gamma-TiCu (space group P4/nmm), (001) surface, 5.9 Å film; GGA-PBEsol; density of states within about 0.2 eV of the Fermi energy 2.405 states/eV per atom
Ba2CdO2Se2Zn (space group Pm, monoclinic); PW91 (remark: doubtful: it includes the strain energy of another functional's geometry); ΔH_f -1.70 eV/atom
Rh, (111) film, about 11 Å thick, with Au for the outermost Rh; WC; work function φ 5.26 eV
In3PAsSb, (100) film, about 9 Å thick ({100} on the underlying tetragonal axes); GGA-PBE; E_vac − E_VBM 4.69 eV
Al3As3GaP (space group Cm, monoclinic), (010) surface plane, 10.0 Å film; WC; conduction band minimum below the vacuum level 4.58 eV
beta-N4Si3 (space group P63/m, hexagonal); PET-MAD-S 1.6+D3(BJ) (machine-learned potential); cell volume per atom 10.3 Å³ per atom [lab value: volume = 10.40 Å³/atom (295 K, diffraction)]
BrClLi2 (space group R-3m, rhombohedral), neutral chlorine-on-bromine antisite defect, 28-atom cell, from the pure elements; r2SCAN meta-GGA (remark: doubtful: it includes the strain energy of another functional's geometry); defect formation energy -0.44 eV
BiS2Sb3Se2Te2 (space group Cm, monoclinic); PBE+D3(BJ) (remark: doubtful: the gap is so narrow that the bands may be inverted); directional harmonic mean hole mass ⟨1/m_h*⟩⁻¹ 0.205 m_0
GeSi (space group R3m, rhombohedral), phosphorus-for-germanium substitution (site 2 of 7), 4.76% P; r2SCAN meta-GGA; computed largest energy gap near the Fermi level 0.563 eV; computed HOMO-LUMO gap 0.000 eV [lab value: Si0.5Ge0.5 (alloy, amorphous): optical gap = 1.45 eV (film, hydrogenated a-Si,Ge:H, about 50 at.% Ge, glow discharge, Tauc plot)]
perovskite YTiO3 (space group Pnma), (001) surface, 10.4 Å film; GGA-PBEsol; density of states within about 0.2 eV of the Fermi energy 0.578 states/eV per atom
SSn (space group Pnma, orthorhombic), (010) surface plane, 6.0 Å film; HSE06 hybrid DFT; computed band gap 1.07 eV [lab value: bulk SSn (Pnma): band gap = 1.1 eV]
AlLaO3 (space group I4/mcm, tetragonal), neutral lanthanum vacancy defect, 40-atom cell; GGA-PBE (remark: doubtful: the moment doesn't fit the electron count, so bands are partly filled on this k-mesh); net μ_spin per cell 1.264 μB; largest local magnetic moment (spin contribution) 0.063 μB
InNi2Sb (space group Pmn21, orthorhombic), (100) surface plane, 7.6 Å film; AM05; density of states within about 0.2 eV of the Fermi energy 0.555 states/eV per atom
CSi (space group R-3m, rhombohedral), (11-20) surface plane, 9.2 Å film; DFT-LDA; work function φ 5.08 eV [lab value: CSi (phase not stated): work function = 3.5 eV (thermionic emission)]
CoCu (space group P4/mmm, tetragonal); GGA-PBEsol; cell volume per atom 11.0 Å³ per atom
W4TaMo3 (space group Pm); GGA-PBEsol; ΔH_f 0.07 eV/atom
Be2Se2Te3Zn3 (space group Cm, monoclinic), antimony-for-tellurium substitution (site 2 of 3), 1 in 9; DFT-LDA (remark: doubtful); net μ_spin per cell 0.465 μB; largest local magnetic moment (spin contribution) 0.072 μB
TlPbI3 (space group Cmcm), (110) surface, 4.4 Å film; r2SCAN meta-GGA; E_vac − E_VBM 6.30 eV
Ge7Si (space group R3, rhombohedral), indium-for-silicon substitution, 1 in 4; GGA-PBEsol; unit cell dimension a 9.839 angstrom; unit-cell parameter c 5.957 angstrom; mean dopant–neighbour distance over the 4 closest atoms 2.672 angstrom; per-atom volume change ΔV/V_0 1.215 %
SiO2, (110) film, about 12 Å thick, with Se for the outermost O; PBEsol+D3(BJ); conduction band minimum below the vacuum level 4.06 eV
Ge5Si9 (space group R3m, rhombohedral); PET-OMat-S (machine-learned potential); incompressibility 75 GPa
HfO2 (space group Pca21, orthorhombic); GGA-PBE; computed band gap 4.47 eV [lab value: HfO2 (phase not stated): band gap = 5.68 eV]
Ta2O5 (space group Cmmm), (010) surface, 6.6 Å film; r2SCAN meta-GGA; E_vac − E_VBM 5.91 eV
MoP2Ti (space group Imm2, orthorhombic), (010) surface plane, 6.6 Å film; r2SCAN meta-GGA; surface energy σ 2.37 J m⁻²